Calculated properties

Hf$_2$In in #194 by DFT-HSE06 → incompressibility 112 GPa
CsInH4 in F-43m by DFT-HSE06 → incompressibility 7 GPa
WNb$_2$Si$_2$ in #127 by PET-MAD-S 1.6 (machine-learned potential) → incompressibility 195 GPa
HgZn3SeTe3 in R3m by Stillinger-Weber (force field) → incompressibility 54 GPa
TaWN$_2$ in #36 by DFT-PBEsol → incompressibility 384 GPa
HfZr$_3$Pd$_2$ in #99 by SevenNet-0 (machine-learned potential) → incompressibility 128 GPa
Na$_2$HPS$_4$ in #1 by PET-MAD-S 1.6 (machine-learned potential) → incompressibility 15 GPa
PbNbP$_2$O$_8$ in #12 by SevenNet-0 (machine-learned potential) → incompressibility 41 GPa
YTl$_2$BiSe$_4$ in #10 by SevenNet-0 (machine-learned potential) → incompressibility 35 GPa
rocksalt sodium fluoride by DFT-PBEsol → incompressibility 49 GPa [experiment: bulk modulus = 51.4 GPa (4.2 K)]
CsRbAuP in P21/m by DFT-PBEsol → incompressibility 20 GPa
LuRhH$_6$ in #166 by DFT-PBEsol → incompressibility 90 GPa
Cd4SeS2Te in Pm by DFT-PBEsol → incompressibility 53 GPa
LaIr$_2$Al$_3$ in #191 by MACE-MPA-0 (machine-learned potential) → incompressibility 120 GPa
MgCdHg$_2$S$_4$ in #6 by DFT-PBEsol → incompressibility 59 GPa
Li2MgGa in Fm-3m by PET-OMAD-S (machine-learned potential) → incompressibility 34 GPa
TiV$_2$RuN$_2$ in #44 by DFT-PBEsol → incompressibility 236 GPa
Hf$_4$V$_3$MoGa$_4$ in #121 by DFT-PBEsol → incompressibility 157 GPa
AuPd2In in I4/mmm by PET-OMAD-S (machine-learned potential) → incompressibility 156 GPa
SrRhCoP$_2$ in #119 by SevenNet-0 (machine-learned potential) → incompressibility 74 GPa
SnHfO3 in R3m by DFT-PBEsol → incompressibility 129 GPa
K$_2$Mg$_3$GeP$_4$ in #21 by PET-OMat-S (machine-learned potential) → incompressibility 25 GPa
Al$_4$PAs$_2$Sb in #115 by DFT (LDA) → incompressibility 74 GPa
LiSr2PO in P4/mmm by DFT-PBEsol → incompressibility 60 GPa